Simulation summary

| Formula | Space group | System | Method | Remark | Result | measured |
|---|---|---|---|---|---|---|
| film of Au (111) on ZnPdF6 (0001) | - | - | r²SCAN+rVV10 with HSE06 band edges | this method failed a lab check: a barrier's change between two metals on one substrate | electron injection barrier 0.785 eV; hole injection barrier 3.12 eV | - |
| KMgF3 (100)/Ba2SnO4 (001) junction | - | - | r²SCAN+rVV10 with HSE06 band edges | - | valence band lineup (KMgF3 measured from Ba2SnO4) -3.70 eV; conduction band lineup (KMgF3 measured from Ba2SnO4) 1.67 eV | - |
| BaSnF6 (01-12)/cubic CdS (110) junction | - | - | r²SCAN+rVV10 with HSE06 band edges | - | valence band lineup (BaSnF6 measured from CdS) -4.07 eV; conduction band lineup (BaSnF6 measured from CdS) 1.57 eV | - |
| CrB-type TaB | - | - | DFT-r2SCAN | - | average volume per atom 11.2 Å³ per atom | volume = 11.21 Å³/atom (diffraction) |
| PbF2 (111)/ScTaO4 (010) junction, coincidence cell 3 | - | - | r²SCAN+rVV10 with HSE06 band edges | - | valence band lineup (PbF2 measured from ScTaO4) 0.0747 eV; conduction band lineup (PbF2 measured from ScTaO4) -0.289 eV | - |
| interface between W (110) and Si-terminated Ti3SiC2 (0001) | - | - | r²SCAN+rVV10 | - | ideal work of separation (W_sep) 4.77 J/m²; work of adhesion Wad (at most 2γ_metal) 4.77 J/m²; wetting angle θ 77.3 °; interfacial separation 2.04 Å | - |
| zinc-blende CoN | - | - | DFT-r2SCAN | - | D_calc 6.30 g/cm3; energy above the lowest-energy combination of other phases 119 meV/atom; cohesive energy per atom 4.65 eV atom⁻¹; electronic DOS g(EF) 0.47 per eV per atom | - |
| Lu deposited on In2AsP (001) | - | - | DFT-r2SCAN | - | interfacial energy γ -2.71 J/m² | - |
| PbSnO3/Ba0.5Pb0.5Hf0.75Ti0.25O3 on Ba0.5Pb0.5Hf0.75Ti0.25O3(001) | - | - | a dielectric-dependent hybrid with spin–orbit coupling | - | valence band lineup (PbSnO3 measured from Ba0.5Pb0.5Hf0.75Ti0.25O3) 0.0131 eV; calculated bandgap of PbSnO3 3.05 eV; calculated bandgap of Ba0.5Pb0.5Hf0.75Ti0.25O3 3.72 eV | - |
| Fm-3m ScSe(100) on Fm-3m Rb2Te(110) | - | - | r²SCAN+rVV10 | this method failed a lab check: work of separation | separation work 0.345 J/m² | - |
| W on ZnS(110) | - | - | DFT-r2SCAN | - | interfacial energy γ 1.85 J/m² | - |
| CrHf/amorphous HfSiO4 | - | - | DFT-r2SCAN | a learned potential made the glass | electrode work function (WF) after interface cleavage 3.43 eV; work of adhesion Wad for rigid separation 2.51 J/m² | - |
| SrHfO3 (001)/RuSb2 (010) junction | - | - | r²SCAN+rVV10 | - | separation work 0.911 J/m²; minimum distance across the interface d_min 2.15 Å; interface dipole barrier -1.19 eV | - |
| interface between RuAl (110) and Mo2C (111) | - | - | r²SCAN+rVV10 | - | ideal work of separation (W_sep) 3.60 J/m²; work of adhesion Wad (at most 2γ_metal) 3.60 J/m²; wetting angle θ 70.5 °; interfacial separation 1.66 Å | - |
| BeZn2P2 | P4_2/nmc | - | DFT-r2SCAN | - | magnetic moment 0.00 μB per atom | - |
| P63/mmc Ti(0001) on Pnma CaTiO3(100) | - | - | r²SCAN+rVV10 | - | minimum distance across the interface d_min 1.97 Å; interface dipole barrier 0.807 eV | - |
| TiRh4Al | I4/mmm | - | DFT-r2SCAN | - | average volume per atom 13.8 Å³ per atom | - |
| ZrNBr/phosphorene vdW heterojunction | - | - | r²SCAN+rVV10 with HSE06 band edges | this method failed a lab check: barrier for holes | valence band lineup (phosphorene measured from ZrNBr) 1.61 eV | - |
| AlxGa1−xN (x = 0.125)/AlN on a (0001) AlN substrate | - | - | HSE06 with spin–orbit coupling | - | conduction band lineup (AlN measured from Al0.125Ga0.875N) 1.27 eV; calculated bandgap of Al0.125Ga0.875N 3.58 eV; calculated bandgap of AlN 5.64 eV | - |
| Sc2Ti2V3Mo5B8C4 | Amm2 | - | DFT-PBEsol | - | magnetic moment 0.00 μB per atom | - |
| MgCl2 (0001)/hexagonal CdSe (10-10) junction | - | - | r²SCAN+rVV10 | - | separation work 0.151 J/m²; minimum distance across the interface d_min 3.44 Å; interface dipole barrier -0.132 eV | - |
| Zr5Si3 (10-10)/ThP (100) junction | - | - | r²SCAN+rVV10 | - | separation work 2.63 J/m²; minimum distance across the interface d_min 2.63 Å; Φ(Zr5Si3) − Φ(ThP) 0.657 eV | - |
| BaNbO3 (111)/CaSnF6 (01-12) junction | - | - | r²SCAN+rVV10 | this method failed a lab check: work of separation | separation work 3.53 J/m² | - |
| P-3m1 MgCl2(0001) on Pnma CuSbS2(001), fit 2 | - | - | r²SCAN+rVV10 | - | separation work 0.189 J/m²; minimum distance across the interface d_min 3.28 Å; interface dipole barrier -0.0112 eV | - |
| KxAg1−xNbO3 (x = 0.5)/KTaO3 on a (001) KTaO3 substrate | - | - | a dielectric-dependent hybrid with spin–orbit coupling | this method failed a lab check: barrier for electrons | conduction band lineup (KTaO3 measured from K0.5Ag0.5NbO3) 0.600 eV | - |
| KCl (100)/FeSi (100) junction, coincidence cell 3 | - | - | r²SCAN+rVV10 | - | separation work 0.404 J/m²; minimum distance across the interface d_min 2.52 Å; interface dipole barrier -1.79 eV | - |
| Mn4Fe3B4 | P-4m2 | - | DFT-r2SCAN | - | epitaxial strain on MgO(001) at the optimal symmetry-conserving lattice match 1.7 %; minimal coincident interface area (MCIA) with MgO(001) at 2% tolerance 9 Å²; ε_misfit for the best simple lattice match to MgO(001) without symmetry breaking 1.7 %; misfit strain for the best simple lattice match to MgO(001) 1.7 % | - |
| F-43m InP(100) on P63/mmc MoTe2(0001) | - | - | r²SCAN+rVV10 with HSE06 band edges | - | valence band lineup (InP measured from MoTe2) 0.228 eV; conduction band lineup (InP measured from MoTe2) 0.401 eV | - |
| Ir (100)/ZnO (11-20) junction | - | - | r²SCAN+rVV10 | this method failed a lab check: work of separation | separation work 2.12 J/m² | - |
| V5B6 | Amm2 | (115)-oriented surface | DFT-r2SCAN | - | surface energy per unit area 3.50 J/m² | - |
| Co3CuSi8 | P4/mmm | - | DFT-r2SCAN | - | bulk modulus K 178 GPa | - |
| film of NdCd (111) on ZnF2 (101), coincidence cell 2 | - | - | r²SCAN+rVV10 with HSE06 band edges | this method failed a lab check: a barrier's change between two metals on one substrate; 4f levels left out | electron injection barrier 0.745 eV; hole injection barrier 5.41 eV | - |